Simulation summary

When a tetragonal Sr2BiF2(1 0 1) slab [#139] (11.6 Å thick) is calculated with r²SCAN+SOC, the vacuum work function is 1.79 eV. We ran HSEsol on Nb2VWC3 [R3m] and found that its DOS within ~0.4 eV of EF is 0.271 states/eV per atom. We ran optB88-vdW on a neutral niobium vacancy defect (next to 12 Nb and 2 Ru) in triclinic Nb4Ru [#2] (35-atom supercell) and found that its DOS within ~0.4 eV of EF is 0.883 states/eV per atom. When a Z-phase NbCrN(1 1 0) slab (4.2 Å thick) is calculated with DFT-r2SCAN, the mean nearest-neighbor separation is 2.065 Å, the film thickness measured between the outermost atomic centers is 2.345 Å and the shortest nearest-neighbor distance is 2.028 Å. We ran DFT-HSE06 on monoclinic ScNbO4 [#15] and found that its calculated energy band gap is 4.98 eV. Experimentally, ScNbO4 (monoclinic wolframite-type, P2/c) has a band gap of 4.8 eV (powder, UV-vis diffuse reflectance). When orthorhombic ScZr2NbC4 [#74] is calculated with HSE12s+SOC, the DOS within ~0.4 eV of EF is 0.134 states/eV per atom. When Ta substituting for Sr in SrWO4 [C2/c] (1 in 4) is calculated with DFT-r2SCAN, the total magnetic moment per cell is 1 μB and the maximum spin magnetic moment on a single atom is 0.121 μB. We ran DFT-PBEsol on orthorhombic YWC2 [#62] and found that its DOS within ~0.4 eV of EF is 0.321 states/eV per atom. We ran DFT-HSE06 on a thin (001)-oriented layer of TlCO2H (about 9 Å thick, with sulfur in place of the outermost oxygen) and found that its ionization potential (IP) is 6.51 eV. When a neutral argon interstitial defect in triclinic NaCuZr2F11 [#2] (30 atoms per supercell, pure elements as reference) is calculated with DFT-PBEsol, the formation energy is 1.51 eV. When a hexagonal Sc4C2SbTe(11-20) slab [#187] (8.6 Å thick) is calculated with DFT-HSE06 (remark: doubtful: it includes the strain energy of another functional's geometry), the surface energy is 1.20 J/m². We ran optB86b-vdW on a monoclinic Bi3AsSe3(0 1 0) slab [#11] (10.5 Å thick) and found that its electron affinity is 4.64 eV.